Simulation summary

PET-MAD-S 1.6 (machine-learned potential) gives Nb2Ni3RhAl6 (space group I4mm, #107) (P = 20 GPa) a volume per atom of 12 Å^3/atom.
DFT (PBEsol) gives Al4Nb7Mo (space group I4/mmm) a volume per atom of 17 Å^3/atom.
PET-OMat-S (machine-learned potential) predicts that Fe2SiGe (space group P4/mmm, #123) has a single-crystal elastic constant C44 of 74.81 GPa, a Hill-averaged Poisson ratio of 0.311, an aggregate compressional wave velocity VP of 6.510 km/s, an isotropic aggregate VS of 3.407 km/s and an elastic-constant Debye temperature TD of 506.6 K.
DFT (r2SCAN) gives AgAsSnS4 (space group Imma, #74) a density of 4.600 g/cc, an average nearest-neighbor distance ⟨dNN⟩ of 2.516 angstrom, a cell parameter a of 7.585 angstrom, a cell length b of 7.678 angstrom, a c-axis lattice parameter of 10.66 angstrom and a mean distance between the arsenic site and the 6 closest atoms of 2.602 angstrom.
DFT (r2SCAN) predicts that BAl3N3P (space group Amm2, #38) has an E_form of -1.1 eV per atom.
BLYP predicts that BaCa2S3 (space group Immm, #71) has a volume per atom of 29 Å^3/atom.
LDA (VWN) predicts that TiPt2S2Se4 (space group P3m1) has an average DOS within approximately ±0.2 eV of the Fermi level of 0.242 states/eV per atom.
PET-OMAD-S+D3(BJ) (machine-learned potential) predicts that rhombohedral ZnIn2S4 (space group R3m, #160) (+1.5% biaxial strain parallel to (0001), zero out-of-plane strain) has an elastic strain energy of 4.425 meV atom⁻¹ and a mean in-plane stress σ∥ (positive = tensile) of 2.117 GPa.
DFT (r2SCAN) predicts that TiVMo2O6 (space group R3, #146) (remark: doubtful; without LO-TO splitting) has a highest-frequency Γ mode without LO–TO splitting of 606 cm⁻¹.
PET-OMAD-S (machine-learned potential) predicts that Hf2Mo3Pt (space group R-3m) has a single-crystal elastic constant C44 of 89.94 GPa, a Hill-averaged Poisson ratio of 0.305, an aggregate compressional wave velocity VP of 4.931 km/s, an isotropic aggregate VS of 2.611 km/s and an elastic-constant Debye temperature TD of 336.2 K.
DFT (r2SCAN) predicts that Ba4AsP (space group P4/mmm, #123) has a ρph(300 K) in the ab plane of 61.39 μΩ-cm, a phonon-limited electrical resistivity ρc at 300 K of 61.27 μΩ-cm, an e-ph coupling constant of 0.332 and an electron mean free path at 300 K of 5.509 nm.
DFT (PBEsol) predicts that HfZr3Ge4 (space group Cm, #8) has an E_form of -0.9 eV per atom.
DFT (r2SCAN) predicts that HfNbMo3 (space group R3m, #160) has a ρph(300 K) in the ab plane of 11.15 μΩ-cm, a phonon-limited electrical resistivity ρc at 300 K of 12.35 μΩ-cm, an e-ph coupling constant of 0.343 and an electron mean free path at 300 K of 9.183 nm.
optB88-vdW predicts that NaLi5TePo2 (space group Imm2) (remark: doubtful: the cell isn't fully relaxed) has an E_form of -1.0 eV per atom.
rVV10 gives ZrPt2Se4Te2 (space group P-3m1, #164) an average DOS within approximately ±0.2 eV of the Fermi level of 0.286 states/eV per atom, a G_VRH of 25.47 GPa, a VRH-averaged elastic modulus E of 64.29 GPa, a single-crystal elastic constant C11 of 120.9 GPa, a single-crystal elastic constant C12 of 37.13 GPa and a single-crystal elastic constant C13 of 24.32 GPa.
DFT (PBEsol) predicts that PbTe (space group P63/mmc) has a single-crystal elastic constant C44 of 38.73 GPa, a Hill-averaged Poisson ratio of 0.293, an aggregate compressional wave velocity VP of 2.931 km/s, an isotropic aggregate VS of 1.587 km/s and an elastic-constant Debye temperature TD of 162.8 K. In experiments on PbTe (Fm-3m), the Poisson's ratio is 0.26, the longitudinal speed of sound is 2910 m/s (300 K, ultrasonic pulse-echo) and the transverse speed of sound is 1610 m/s (300 K, ultrasonic pulse-echo). In experiments on PbTe (cubic, Fm-3m), the Debye temperature is 125 K (single crystal).
SevenNet-l3i5 (machine-learned potential) predicts that PtB (space group P-3m1, #164) has a volume per atom of 11 Å^3/atom. In the lab, PtB (P63/mmc) shows a volume of 9.91 Å³/atom (diffraction).
DFT (PBEsol) gives PdAgC2 (space group R-3m, #166) a bulk modulus K of 168 GPa.
hybrid DFT (HSE06) gives RbCaSbI6 (space group P312) (+1.5% biaxial strain in the (0001) plane, other dimensions held) a lowest zone-center optical phonon frequency (negative if imaginary) of 19.11 cm⁻¹.
MS-B86bl predicts that BaCa2LaCu (space group P4/mmm, #123) has an average DOS within approximately ±0.2 eV of the Fermi level of 1.141 states/eV per atom.
DFT (LDA) predicts that ZrZnInAl (space group Pmmm, #47) has a theoretical Eg of 0.0 eV.
RPA@r2SCAN gives HfTi2AlB (space group P4/mmm, #123) an E_form of -0.4 eV per atom.
DFT (PBEsol) predicts that Ta2V3Mo (space group R-3m, #166) has an average DOS within approximately ±0.2 eV of the Fermi level of 0.594 states/eV per atom, a G_VRH of 81.57 GPa, a VRH-averaged elastic modulus E of 218.3 GPa, a single-crystal elastic constant C11 of 324.9 GPa, a single-crystal elastic constant C12 of 169.9 GPa and a single-crystal elastic constant C13 of 172.3 GPa.
PET-OMat-S (machine-learned potential) predicts that SrPtAl2 (space group R3m, #160) has a volume per atom of 24 Å^3/atom.
SevenNet-l3i5 (machine-learned potential) gives TaAl2Cu (space group P4/mmm) an E_form of -0.3 eV per atom.
hybrid DFT (HSE06) predicts that SrCa2In3Bi6 (space group C2/m) has a volume per atom of 30 Å^3/atom.
hybrid DFT (HSE06) predicts that HgZn3S2Se2 (space group Pm, #6) (under uniaxial strain of +2% in the [100] direction) has a lowest zone-center optical phonon frequency (negative if imaginary) of 35.76 cm⁻¹.
evGW@r2SCAN gives HfSSe (space group P3m1, #156) (ε_biax = -1.5% in the (0001) plane) a theoretical minimum direct band gap of 2.908 eV.
DFT (PBEsol) predicts that CaMgSe2 (space group P4/mmm, #123) has a volume per atom of 23 Å^3/atom.
hybrid DFT (HSE06) predicts that Pb7ZnTe8 (space group Pmmm, #47) has a density of 7.911 g/cc, an average nearest-neighbor distance ⟨dNN⟩ of 3.158 angstrom, a cell parameter a of 4.505 angstrom, a cell length b of 6.487 angstrom, a c-axis lattice parameter of 18.22 angstrom and a mean distance between the zinc site and the 6 closest atoms of 3.053 angstrom.
r2SCAN+D4 gives Al6PAs3Sb2 (space group P3m1, #156) (keeping the Ga6PAs3Sb2 lattice) a theoretical minimum direct band gap of 0.993 eV.
DFT (PBEsol) predicts that L12 Ni3Si has a lowest zone-center optical phonon frequency (negative if imaginary) of 208.7 cm⁻¹.